{"formula": "KS₃Ta", "sg": "Pm3̄m, cubic", "xc": "DFT (PBE)", "V/N [Å³/atom]": 23}
{"formula": "C₂NbZr", "sg": "P4/mmm, tetragonal", "xc": "DFT (PBEsol)", "V/N [Å³/atom]": 12}
{"formula": "cubic InP", "sg": "F4̄3m, cubic", "case": "at p = 2 GPa", "xc": "GFN1-xTB (tight binding)", "V/N [Å³/atom]": 26, "expt.": "InP (F-43m) at ambient pressure: volume 25.27 Å³/atom (diffraction)"}
{"formula": "AlCTa₃", "sg": "Pm3̄m, cubic", "xc": "r2SCAN meta-GGA", "V/N [Å³/atom]": 16}